First-principles data

LiAlSe2 (110) surface (I-42d), 8.3 Å film / HSEsol / calculated band gap Eg: 3.76 eV [expt.: bulk LiAlSe2 (Pna21): band gap = 3.6 eV (powder, optical band gap)]
Ir3Rh3Ti2 (Pmmm) / r2SCAN / calculated band gap Eg: 0.00 eV
Ta6Mo5Co (Immm) / HSE06 / calculated band gap Eg: 0.00 eV
NbInS2 (11-20) surface (P-6m2), 6.6 Å film / r2SCAN / calculated band gap Eg: 0.00 eV
Sr2ZnNP (P21/m) / DD-PBE0 / calculated band gap Eg: 1.52 eV
Sc8RuCu2 (C2/m) / optB86b-vdW / calculated band gap Eg: 0.00 eV
Ba3P2O2Se6 (P-3m1) / MS1 / calculated band gap Eg: 1.71 eV
Ta2NbGa2 (100) surface (P4/mbm), 6.8 Å film / HSE06 / calculated band gap Eg: 0.00 eV
Li2AuSn2 (I41/amd), (001) surface, 14.7 Å film / HSE06 / calculated band gap Eg: 0.00 eV
BaZn2InSn (P4/nmm) / PBEsol / calculated band gap Eg: 0.00 eV
Co2Pt2NiAl, film, in (010) orientation,, about 7 Å thick (on the ordered crystal's own axes), with Cu for the outermost Al / HSE06 / calculated band gap Eg: 0.00 eV
Ca2CuO3 (Immm) / HSEsol / calculated band gap Eg: 0.00 eV [expt.: band gap = 1.7 eV (electron spectroscopy)]
In3GaPSb3 (11-20) surface (R3m), 11.1 Å film / HSE06 / calculated band gap Eg: 1.17 eV
GaAl3AsPSb2 (Cm) / MS2 / calculated band gap Eg: 0.87 eV
Y2CN2O2 (11-20) surface (P-3m1), 5.5 Å film / r2SCAN / calculated band gap Eg: 3.16 eV
K2BC3N3 (010) surface (Fdd2), 6.6 Å film / PBEsol / calculated band gap Eg: 2.43 eV
Ag4Al7 (C2/m) / HSE06 / calculated band gap Eg: 0.00 eV
ZrPtZnIn (F-43m) / HSE06 / calculated band gap Eg: 0.00 eV
RuSn (110) surface (Pm-3m), 9.0 Å film / optB88-vdW / calculated band gap Eg: 0.00 eV
SrMg2Pt (001) surface (Cmcm), 4.1 Å film / PBEsol / calculated band gap Eg: 0.00 eV
RbLi2InCl6 (11-20) surface (R-3), 9.6 Å film / HSE06 / calculated band gap Eg: 4.74 eV
CaTaN2 (10-10) surface (R-3m), 4.5 Å film / TASK / calculated band gap Eg: 0.00 eV
SiC (010) surface (Cm), 7.4 Å film / r2SCAN / calculated band gap Eg: 0.00 eV [expt.: bulk SiC (4H polytype, P63mc): band gap = 3.26 eV]
Mg2Zn2S3Te (010) surface (Cm), 4.0 Å film / r2SCAN / calculated band gap Eg: 3.60 eV